DFT results

crystal; space group; case; expt.; method; remark; result
Ca2HfO4; Pbam; -; -; r2SCAN; -; net moment 0.00 μB/atom
ferroelectric LiNbO3; R3c; -; -; r2SCAN; with a line 83% as strong at 156 cm⁻¹; strongest Raman line between 120 and 400 cm⁻¹ 252 cm⁻¹
InRhCl6; P312; -; -; rev-vdW-DF2; -; "density 3.60 g/cm³; energy above competing phases -2 meV/atom"
SrC4O4; P4/m; -; -; DD-r2SCANH with spin-orbit coupling; -; computed band gap 4.89 eV
K2PdI2Br4; C2/m; -; -; r2SCAN+rVV10, averaged at 300 K; -; mean hole mass 0.328 mₑ
In3Te4Cl; Cm; -; -; r2SCAN; -; electronic permittivity 7.25
LaBeO(BO3); P2_1/c; -; -; HSE06; -; computed least direct gap 6.75 eV
BaGaGeH; P3m1; -; -; r2SCAN+rVV10; -; "density 5.55 g/cm³; energy above competing phases 31 meV/atom; cohesive energy 3.52 eV/atom"
NS; Cmc2_1; -; -; r2SCAN; -; net moment 0.00 μB/atom
Ta3TeSe5; P3m1; -; -; r2SCAN; -; net moment 0.00 μB/atom
Cs3Mn2GeCl9; P-3m1; -; -; HSE06; -; computed band gap 3.81 eV
Cs4MoRe2O12; I-42d; -; -; r2SCAN; -; "electronic permittivity 2.44; lowest optical vibration at Γ -14 cm⁻¹"
Ta3Sb; Pm-3n; -; volume 18.24 Å³/atom (diffraction); r2SCAN; -; volume 18.3 Å³/atom
Sr2C7P; P-1; -; -; r2SCAN+rVV10; -; energy of formation -0.39 eV/atom
K2PdBr6; Fm-3m; -; -; rev-vdW-DF2; -; net moment 0.00 μB/atom
Pb2HgO2Br2; C2/m; -; -; DD-r2SCANH with spin-orbit coupling; -; computed band gap 3.36 eV
MgSnS2; I4_1/amd; -; -; r2SCAN, of the electrons alone, at long wavelengths; -; "birefringence 1.605; refractive index 4.047"
FeGa2Te4; I-4; -; -; r2SCAN+rVV10; -; "density-of-states mass of the electrons 1.35 mₑ; electron mass in the lightest direction 1.00 mₑ; electron mass in the heaviest direction 1.75 mₑ; electrons' distance to the next band at their edge 0.54 eV; density-of-states mass of the holes 5.22 mₑ; hole mass in the lightest direction 2.34 mₑ"
Li8HfO6; R-3; -; -; r2SCAN; -; mean electron mass 2.12 m_e
Tm2GaGe2; P4/mbm; -; -; r2SCAN; 4f moments left out; net moment 0.00 μB/atom
rock-salt CdS; Fm-3m; -; "CdS (P63mc): electron mass 0.21 m_e (average weighted mass); CdS (wurtzite, P63mc): hole mass 0.8 m_e"; r2SCAN; -; "density-of-states mass of the electrons 0.51 mₑ; electron mass in the lightest direction 0.24 mₑ; electron mass in the heaviest direction 0.24 mₑ; electrons' distance to the next band at their edge 5.00 eV; density-of-states mass of the holes 10.35 mₑ; hole mass in the lightest direction 0.52 mₑ"
Li3NiUO5; Cm; -; -; PET-OMat, quasi-harmonic to first order (on a structure that the potential relaxed and DFT didn't); -; "mean linear thermal expansion at 300 K by a learned potential 12.8 10⁻⁶/K; mean linear thermal expansion from 300 to 1000 K by a learned potential 14.4 10⁻⁶/K; mean Grüneisen parameter at 300 K by a learned potential 1.13"
TlPbF3; R3c; -; -; rev-vdW-DF2; -; net moment 0.00 μB/atom
KNaAl2Se4; I422; element: Na; -; r2SCAN+rVV10, harmonic; -; "lowest optical phonon at Γ (negative if imaginary) by r2SCAN 46 cm⁻¹; highest phonon at Γ without the LO shift by r2SCAN 411 cm⁻¹; lowest phonon among the waves that double the cell (negative if imaginary) by r2SCAN 38 cm⁻¹; most imaginary phonon (negative, or 0 if there is none) by r2SCAN 0 cm⁻¹; top of the phonon spectrum by r2SCAN 435 cm⁻¹; mean phonon frequency by r2SCAN 173 cm⁻¹"
ordered Hf0.5Zr0.5N; R-3m; -; -; PBEsol; -; "density 10.65 g/cm³; states at Fermi level 0.31 per eV per atom"
Zr4Ni3AuPb4; P-43m; -; -; r2SCAN; -; computed band gap 0.00 eV
Na3TmHg2Pb2; P4/mmm; -; -; r2SCAN; -; energy of formation -0.34 eV/atom
CsSbO(OH)2; P21/m; -; -; HSE06, of the electrons alone, at long wavelengths; -; "birefringence 0.079; refractive index 1.646"
LiLu3SiS7; P6_3; -; -; r2SCAN+rVV10; -; "density 5.73 g/cm³; cohesive energy 5.33 eV/atom"
LiLaSnSi; Cmcm; -; -; r2SCAN; -; net moment 0.00 μB/atom
LiGeBO4; I-4; -; volume 9.99 Å³/atom (diffraction); HSE06; -; volume 10.0 Å³/atom
Y2TcH5; I4mm; -; -; r2SCAN; -; energy of formation -0.62 eV/atom